First-principles data

Ga2SrO4 (space group P21/c, #14) was studied in PBE0, where its calculated direct band gap equals 5.65 eV.
Within vdW-DF2, HgCs2Se2 (space group Pbam, #55) is found to have an E_form of -0.92 eV atom⁻¹.
Cd2EuP2 (space group P-3m1, #164) was studied in PBE, where its volume equals 23.3 Å3/atom.
Measurements on NiKF3 (Pm-3m) find an ordered moment of 1.9 μB (perovskite, for Ni, neutron diffraction). Within revPBE+D3, cubic perovskite NiKF3 is found to have a spin moment at the Ni site of 1.57 μ_B.
InGdBa2Se5 (space group Cmc21, #36) was studied in rev-vdW-DF2, where its E_form equals -1.69 eV atom⁻¹.
As measured, SnO2 (P42/mnm) has a highest zone-centre phonon of 782 cm⁻¹ (rutile, single crystal, B2g). rutile SnO2 (space group P42/mnm, #136) was studied in optB88-vdW (remark: without LO-TO splitting), where its highest Γ-point phonon frequency equals 721 1/cm.
In experiments on Li3N (P6/mmm), the volume is 11.36 Å³/atom (diffraction). Within PBE, alpha-Li3N is found to have a volume of 11.1 Å3/atom.
Within HSE06+D3, scheelite-type NaIO4 is found to have a high-frequency dielectric constant of 2.85.
Measurements on Nb3Ir (Pm-3n) find a = 5.131 Å (A15, 298 K). Nb3Ir (space group Pm-3n) was studied in revPBE+D3, where its a-axis length equals 5.080 Å.
Be2(BO3)(OH) (space group Pbca) was studied in PBE0, where its high-frequency dielectric constant equals 2.48.
Within r2SCAN+D4, ZrGeO4 (space group I41/a) is found to have a calculated direct band gap of 4.76 eV.
Within AM05, AuCdCsS2 (space group Cmme, #67) is found to have a calculated direct band gap of 2.54 eV.
In experiments on TaSi2 (P6422), a = 4.781 Å (hexagonal). Within PBEsol, C40 TaSi2 (space group P6422, #181) is found to have an a-axis length of 4.761 Å and a c-axis lattice parameter of 6.557 Å.
Ca4GdO10B3 (space group Cm, #8) was studied in LDA, where its calculated bandgap energy equals 3.64 eV.
When LiYF4 (I41/a) is measured, the bulk modulus is 81 GPa (Voigt average of ultrasonic elastic constants). LiYF4 (space group I41/a) was studied in PBE+D3, where its bulk modulus B0 equals 83 GPa.
As measured, FeS2 (Pa-3) has a static permittivity of 24.11. Within PBE+U, pyrite FeS2 (space group Pa-3, #205) is found to have a low-frequency dielectric constant of 13.0.